trigonal MnS₂ (manganese disulfide) (P3̄m1), (0001) plane strained biaxially by +1.2%; DFT (LDA); volume per atom: 15.2 A^3/atom [lab value: unstrained MnS2 (Pa-3): volume = 18.76 Å³/atom (diffraction)]
GeSi13 (Cm), -1.6% uniaxial strain along [010]; DFT (r2SCAN); unit cell dimension a: 16.89 Å; unit cell dimension b: 3.797 Å; length of lattice vector c: 9.467 Å; calculated density: 2.585 g/cc; nearest-neighbor distance averaged over all atoms: 2.346 Å; shortest Ge–neighbor distance in the first coordination shell: 2.372 Å
triclinic C₄H₅N₃O₂ (P1), 3 GPa; r²SCAN+D3(BJ) (remark: without LO-TO splitting); highest Γ-point phonon frequency: 3261 cm⁻¹
tetragonal CuInMn₂S₄ (I4̄2m); DFT (r2SCAN); maximum spin magnetic moment on a single atom: 4.248 μ_B